DFT results

GGA-PBEsol run on AgTaW₂ (Cmm2) (remark: without LO-TO splitting) finished: top zone-centre optical mode = 202 cm-1
PET-MAD-S 1.6 (machine-learned potential) run on Pd₂AuCuSn (P3m1) (remark: without LO-TO splitting) finished: top zone-centre optical mode = 215 cm-1
GGA-PBEsol run on zincblende ZnS (F-43m), +3% biaxial strain in the (001) plane (remark: without LO-TO splitting) finished: top zone-centre optical mode = 271 cm-1; vs measured: unstrained ZnS (F-43m): highest zone-centre phonon = 277 cm⁻¹ (Raman scattering at room temperature)
GGA-PBEsol run on rhombohedral Al4C3 (R-3m), +1% biaxial strain in the (0001) plane (remark: without LO-TO splitting) finished: top zone-centre optical mode = 862 cm-1; vs measured: unstrained Al4C3 (R-3m): highest zone-centre phonon = 864.4 cm⁻¹ (powder, Raman)
GGA-PBEsol run on HfZrCN (P4/mmm) (remark: without LO-TO splitting) finished: top zone-centre optical mode = 549 cm-1
SevenNet-l3i5 (machine-learned potential) run on tetragonal Pt₂Si, +3.38% shear strain between [100] and [001] (remark: doubtful: this method may have relaxed the cell to another structure than the given one; without LO-TO splitting) finished: top zone-centre optical mode = 303 cm-1
GGA-PBEsol run on LaGa₂ (P6/mmm) (remark: without LO-TO splitting) finished: top zone-centre optical mode = 247 cm-1
PET-OMat-S (machine-learned potential) run on BInN₂ (I-42d) (remark: without LO-TO splitting) finished: top zone-centre optical mode = 799 cm-1
GGA-PBEsol run on ceria (CeO2) (Fm-3m), +2% biaxial strain in the (001) plane (remark: without LO-TO splitting) finished: top zone-centre optical mode = 446 cm-1; vs measured: unstrained CeO2 (fluorite, Fm-3m): highest zone-centre phonon = 465 cm⁻¹
GGA-PBEsol run on B₃AlN₄ (P3m1) (remark: without LO-TO splitting) finished: top zone-centre optical mode = 1204 cm-1
GGA-PBEsol run on half-Heusler ScNiSb (F-43m), +0.75% biaxial strain in the (001) plane (remark: without LO-TO splitting) finished: top zone-centre optical mode = 248 cm-1
PET-OMat-S (machine-learned potential) run on TaVC2 (R3m) (remark: without LO-TO splitting) finished: top zone-centre optical mode = 630 cm-1
GGA-PBEsol run on Ba2LaSbO6 (R-3) (remark: without LO-TO splitting) finished: top zone-centre optical mode = 707 cm-1
GGA-PBE run on Ru₃Ag (P4/mmm) (remark: without LO-TO splitting) finished: top zone-centre optical mode = 196 cm-1
MACE-MPA-0 (machine-learned potential) run on RuZr₃N₄ (I4/mmm) (remark: without LO-TO splitting) finished: top zone-centre optical mode = 357 cm-1
PET-OMAD-S (machine-learned potential) run on wurtzite BeO, at 12 GPa (remark: without LO-TO splitting) finished: top zone-centre optical mode = 902 cm-1; vs measured: BeO (bromellite, P63mc) at ambient pressure: highest zone-centre phonon = 1097 cm⁻¹ (Raman)
GGA-PBEsol run on TaMo₂ (I4/mmm) (remark: without LO-TO splitting) finished: top zone-centre optical mode = 276 cm-1
GGA-PBEsol run on half-Heusler YPtSb, at 1 GPa (remark: without LO-TO splitting) finished: top zone-centre optical mode = 189 cm-1
GGA-PBEsol run on WNb₃ (P4/mmm) (remark: without LO-TO splitting) finished: top zone-centre optical mode = 240 cm-1
GGA-PBEsol run on Li2CN2 (I4/mmm), +3.6% shear strain between [100] and [001] (remark: without LO-TO splitting) finished: top zone-centre optical mode = 2062 cm-1; vs measured: unstrained Li2CN2 (I4/mmm): highest zone-centre phonon = 2035 cm⁻¹ (powder, diffuse-reflectance FTIR)
GGA-PBEsol run on Mg2Pb (Fm-3m) (remark: without LO-TO splitting) finished: top zone-centre optical mode = 205 cm-1
TPSS run on MgAgSn (F-43m) (remark: without LO-TO splitting) finished: top zone-centre optical mode = 193 cm-1
MACE-MPA-0 (machine-learned potential) run on TaVW₂ (P4/mmm) (remark: without LO-TO splitting) finished: top zone-centre optical mode = 237 cm-1
GGA-PBEsol run on LaBi2O4Cl (P4/mmm) (remark: without LO-TO splitting) finished: top zone-centre optical mode = 507 cm-1